Calculated properties

We ran DFT (r2SCAN) on γ-N4Si3 (remark: doubtful: it includes the strain energy of another functional's geometry) and found that its energy relative to the P63/m structure is 163.8 meV/atom.
When AuCuSn2 in P-3m1 (-0.8% biaxial strain in the (0001) plane) is calculated with DFT-LDA, the volume is 19.6 Å³/atom.
When Ge2W in I4/mmm (+1% biaxial strain in the (100) plane) is calculated with DFT (PBE) (remark: without LO-TO splitting), the highest zone-center phonon is 252 cm-1.
We ran DFT (r2SCAN) on MnFeW2O8 in C2/m and found that its magnetic moment is 0.75 μB/atom.
When CGe7 in P3m1 is calculated with DFT-LDA (remark: doubtful), the density of states within about 0.2 eV of the Fermi level is 0.086 states/eV per atom.
We ran PET-OMat-S (machine-learned potential) on MgCoO2 in Pmmm (+2% biaxial strain in the (100) plane) and found that its energy relative to the unstrained cell is 7.413 meV/atom and its mean in-plane stress, positive in tension is 6.034 GPa.
Experiment gives Mo2S3Se (alloy, P63/mmc) an optical gap of 1.79 eV (1 layer, photoluminescence). We ran r2SCAN+rVV10 on Mo2S3Se in P3m1 and found that its calculated band gap is 0.81 eV.
We ran SevenNet-0 (machine-learned potential) on AlO3Ti in R32 and found that its formation energy is -2.92 eV/atom.
When NaLiNb2S6 in R32 is calculated with DFT (PBE), the density is 3.298 g/cm³, the mean distance to the nearest neighbour is 2.470 Å, the lattice constant a is 6.579 Å, the lattice constant c is 16.45 Å and the mean distance from the S site to its first shell of neighbours is 2.451 Å.
When WIr3O8 in Cmmm is calculated with DFT-LDA, the density of states within about 0.4 eV of the Fermi level is 0.443 states/eV per atom.
We ran DFT (PBEsol) on HfNTi in Cmmm (+3.6% uniaxial strain along [001], other dimensions held) and found that its mean distance to the nearest neighbour is 2.129 Å, its shortest distance from Ti to its first shell of neighbours is 2.095 Å and its longest distance from Ti to its first shell of neighbours is 2.127 Å.
When D023 Al3Zr in I4/mmm (at 10 GPa) is calculated with r2SCAN+rVV10, the density of states within about 0.2 eV of the Fermi level is 0.242 states/eV per atom.
We ran DFT (PBE) on PbSi3C4 in P3m1 and found that its hole mass (harmonic mean over directions) is 0.599 m_e.
When C5HfNNb3Ti2 in Cm (+6.75% shear strain between [001] and [010]) is calculated with DFT (r2SCAN), the density of states within about 0.4 eV of the Fermi level is 0.286 states/eV per atom, the energy relative to the unstrained cell is 34.87 meV/atom and the shear stress is 15.19 GPa.
Measurements on CsBe2BO3F2 (R32) find a volume of 13.58 Å³/atom (293 K, diffraction). We ran DFT (PBE) on CsBe2BO3F2 in R32 and found that its volume is 14.2 Å³/atom.
We ran DFT (PBE) on dyscrasite (Ag3Sb) in Pmm2 and found that its density of states within about 0.2 eV of the Fermi level is 0.292 states/eV per atom and its mean Fermi velocity is 9.293 10⁵ m/s.
When GeO4Ti in P312 (-0.5% biaxial strain in the (0001) plane) is calculated with SevenNet-l3i5 (machine-learned potential), the volume is 22.1 Å³/atom.
Measurements on BaO6SrTi2 (alloy, Pm-3m) find a smallest direct gap of 3.96 eV (film, optical transmittance). When BaO6SrTi2 in Fm-3m is calculated with PW91, the calculated smallest direct gap is 1.754 eV.
We ran revPBE+D3 on AsH18Na3P2 in P-3m1 (+1.5% biaxial strain in the (10-10) plane) and found that its volume is 8.7 Å³/atom.
As measured, CuGaO2 (rhombohedral delafossite, R-3m) has a highest zone-centre phonon of 729 cm⁻¹ (Raman spectroscopy). When 2H delafossite CuGaO2 is calculated with DFT (PBEsol) (remark: without LO-TO splitting), the highest zone-center phonon is 749 cm-1.
When CuGaS2 in P4/mmm (+3% uniaxial strain along [001]) is calculated with DFT (r2SCAN), the density of states within about 0.2 eV of the Fermi level is 0.384 states/eV per atom, the mean Fermi velocity is 6.651 10⁵ m/s, the energy relative to the unstrained cell is 6.255 meV/atom and the uniaxial stress, positive in tension is 3.818 GPa.
When Ag5CuSn2 in Pmm2 is calculated with DFT (PBE), the volume is 18.7 Å³/atom.
We ran PET-MAD-S 1.6 (machine-learned potential) on VW2CN2 in Cm (-1.5% biaxial strain in the (010) plane) and found that its energy relative to the unstrained cell is 9.164 meV/atom and its mean in-plane stress, positive in tension is -10.12 GPa.
When berlinite (AlO4P) in P3_121 (at 15 GPa) is calculated with DFT (PBEsol), the calculated smallest direct gap is 6.295 eV.
When N6NbTa2V3 in P-6 (+2% biaxial strain in the (0001) plane) is calculated with DFT (r2SCAN), the energy relative to the unstrained cell is 16.94 meV/atom and the mean in-plane stress, positive in tension is 12.97 GPa.
We ran DFT-LDA on SrCaHf2O6 in P4/mmm (at 2 GPa) and found that its volume is 13.1 Å³/atom.
We ran DFT-LDA on Cd3In in Pm-3m and found that its bulk modulus is 63 GPa.
When As4Ga3In in Cm (Cm order with 46% unlike pairs) is calculated with GFN1-xTB (tight binding), the volume is 24.3 Å³/atom.
When Ba2Hf7S16 in R-3 is calculated with DFT-LDA (remark: doubtful: it includes the strain energy of another functional's geometry), the formation energy is -1.77 eV/atom.
When HfTi3O8 in Cmmm (+1% biaxial strain in the (001) plane) is calculated with GFN1-xTB (tight binding), the calculated smallest direct gap is 1.501 eV.
When a nanosheet of GeSc2Te4 is calculated with DFT (PBEsol), the work function is 4.90 eV.
When Pb2TiSnO6 in Pmm2 is calculated with DFT (PBE), the formation energy is -1.85 eV/atom.